Computed values

crystal, space group, case, theory, remark, result, measured
Ga6 O12 S1 Sr4, No. 217, -, HSE06 hybrid DFT, -, calculated band-gap energy 3.83 eV, -
Cu4 Pb1 S4 Se2 Si1, No. 8, -1.2% biaxial strain in the (001) plane, r2SCAN meta-GGA, -, density of states within about 0.4 eV of the Fermi energy 0.315 states/eV per atom; strain energy 2.073 meV atom⁻¹; average in-plane stress (tensile positive) -1.390 GPa, -
Nb2MoS6, -, sheet, DFT (PBEsol), -, density of states within about 0.2 eV of the Fermi energy 0.664 states/eV per atom, -
Cs1 S3 Sn1, No. 2, -, DFT (PBEsol), -, E_f -0.75 eV per atom, -
CoCu3, Cmmm, -, HISS, -, calculated band-gap energy 0.00 eV, -
Au1 O2 Sc1, No. 166, -, HSE06 hybrid DFT, -, mass density 8.227 g/cm^3; mean nearest-neighbour distance 2.058 Å; unit-cell parameter a 3.248 Å; lattice constant c 18.16 Å; average of the 2 shortest interatomic distances from the Au site 2.038 Å, -
C5 Si4 Zr1, No. 160, -, r2SCAN meta-GGA, -, mass density 3.812 g/cm^3; mean nearest-neighbour distance 1.915 Å; unit-cell parameter a 3.170 Å; lattice constant c 39.59 Å; average of the 4 shortest interatomic distances from the Zr site 2.121 Å, -
Mg1 Pb1 Se4 Sn2, No. 10, +3.6% shear strain between [100] and [010], r2SCAN meta-GGA, -, mean nearest-neighbour distance 2.892 Å; shortest Mg nearest-neighbour distance 2.822 Å; largest Mg–ligand distance in the first coordination shell 2.917 Å, -
C24H20ClNO2Te2, P-1, -, HSE06+D3(BJ), -, E_f -0.02 eV per atom, -
Sb2Si3S9, P63/m, "+2% biaxial strain in the (0001) plane, other dimensions held", r2SCAN+D3(BJ), -, hole eff. mass (directional harmonic avg.) 1.900 m0; strain energy 3.685 meV atom⁻¹; average in-plane stress (tensile positive) 1.175 GPa, -
Cd4 Fe5 Mn1, No. 123, on the lattice of MnFe5Ga4, PBEsol+DMFT, -, largest screened d-shell local moment in the paramagnetic phase 1.488 μB; largest instantaneous d-shell magnetic moment 2.323 μB, -
AlIn2Se3, P1, -, HSE06+D3, -, unit-cell parameter a 6.793 Å; b lattice parameter 6.794 Å; lattice constant c 8.823 Å; mass density 4.809 g/cm^3; mean nearest-neighbour distance 2.492 Å; shortest Al nearest-neighbour distance 2.410 Å, -
Al5 Au1 Mo1 Ta1, No. 25, -, PET-MAD-S 1.6 (machine-learned potential), -, Hill-averaged shear modulus GH 92.97 GPa; E_VRH 228.3 GPa; polycrystalline Poisson's ratio ν (Hill average) 0.228; longitudinal wave speed cL in a polycrystal 5.683 km/s; vt (polycrystal) 3.373 km/s; Debye temperature from elastic wave velocities 446.4 K, -
sulfurous anhydride, No. 41, at 0.5 GPa, r2SCAN+D3(BJ), -, conduction-band effective mass 2.22 m0, -
Sn3Si2, R-3m, at 1 GPa, optPBE-vdW, -, volume 29.3 Å³/atom, -
Al1 In1 Na2 Te4, No. 82, -, DFT (PBEsol), -, hole eff. mass (directional harmonic avg.) 0.443 m0; Hill-averaged shear modulus GH 5.45 GPa; E_VRH 14.97 GPa; elastic stiffness coefficient c11 41.60 GPa; elastic stiffness coefficient c12 20.12 GPa, -
C3S8, P-1, at 6 GPa, rVV10, without LO-TO splitting, ω_max(Γ) 1418 1/cm, -
Cu3 Ge1 O4, No. 121, -, r2SCAN+rVV10, -, density of states within about 0.2 eV of the Fermi energy 0.563 states/eV per atom; spin polarization P close to the Fermi level -96.10 %; largest local magnetic moment (spin contribution) 0.327 μB, -
As2 Li1 Pd1 Sr2, No. 51, -, MACE-MPA-0 (machine-learned potential), -, volume 23.6 Å³/atom, -
S6 Sn2 Ta1, No. 148, -, rVV10, -, elastic stiffness coefficient c33 34.46 GPa; elastic stiffness coefficient c44 9.58 GPa; polycrystalline Poisson's ratio ν (Hill average) 0.267, -
Cr1 Ga1, No. 119, -, DFT (PBEsol), -, volume 14.3 Å³/atom, Cr1 Ga1 (R-3m): volume 13.78 Å³/atom (diffraction)
Co2 Nb1, No. 12, -, DFT (PBEsol), -, density of states within about 0.2 eV of the Fermi energy 0.914 states/eV per atom; spin polarization P close to the Fermi level -8.21 %; Hill-averaged shear modulus GH 96.99 GPa; E_VRH 256.7 GPa; largest local magnetic moment (spin contribution) 0.161 μB; polycrystalline Poisson's ratio ν (Hill average) 0.324, Co2 Nb1 (Fd-3m): Young's modulus 290 GPa (nanoindentation)
nickel monogermanide, No. 194, -, PET-OMat-S (machine-learned potential), -, volume 14.1 Å³/atom, NiGe (Pnma): volume 13.40 Å³/atom (diffraction)
Ce2 Co2 Ge1 H2 Sn1, No. 99, -, SevenNet-l3i5 (machine-learned potential), without LO-TO splitting, ω_max(Γ) 947 1/cm, -